Computed values

crystal; space group; system; method; result; lab value
D022 TiAl3; I4/mmm; -1.6% uniaxial strain along [110]; r²SCAN; "electronic density of states near the Fermi level (within about 0.2 eV) 0.390 states/eV per atom; average v_F 5.135 10⁵ m/s; E(ε) − E(0) 3.778 meV per atom; uniaxial tensile stress (negative in compression) -4.835 GPa"; -
B31 nickel monosilicide; -; +3% isotropic strain within the (001) plane; GGA-PBE; "electronic density of states near the Fermi level (within about 0.2 eV) 0.270 states/eV per atom; mean biaxial stress (tension positive) 7.751 GPa"; -
tetragonal Ca₂LaCP; P4mm; -; DFT-LDA; electronic density of states near the Fermi level (within about 0.2 eV) 0.093 states/eV per atom; -
hexagonal Pt₄GeSi; P-6m2; -; GGA-PBE; electronic density of states near the Fermi level (within about 0.2 eV) 0.453 states/eV per atom; -
PdAl; Pnma; -; r²SCAN; electronic density of states near the Fermi level (within about 0.2 eV) 0.250 states/eV per atom; -
Ti2Rh; I4/mcm; on the lattice of Zr2Rh; GGA-PBEsol; electronic density of states near the Fermi level (within about 0.2 eV) 1.599 states/eV per atom; -
cubic La-Sc-Fe compound LaScFe₄; F-43m; uniaxial strain ε = +1% along [001]; GGA-PBEsol; "electronic density of states near the Fermi level (within about 0.2 eV) 1.101 states/eV per atom; spin polarization ratio near the Fermi energy -24.00 %; max. atomic spin moment m_s 1.911 μ_B; E(ε) − E(0) 0.370 meV per atom; uniaxial tensile stress (negative in compression) 0.819 GPa"; -
rock-salt HfN; Fm-3m; -; GGA-PBE; "electronic density of states near the Fermi level (within about 0.2 eV) 0.312 states/eV per atom; average v_F 10.66 10⁵ m/s; Voigt–Reuss–Hill shear modulus 154.6 GPa; Young's modulus E in the Hill approximation 389.4 GPa; elastic stiffness constant C11 585.1 GPa; elastic stiffness constant C12 112.9 GPa"; shear modulus = 174 GPa (rock salt), Young's modulus = 411 GPa (rock salt), C11 = 679 GPa (295 K, neutron scattering), C12 = 119 GPa (295 K, neutron scattering)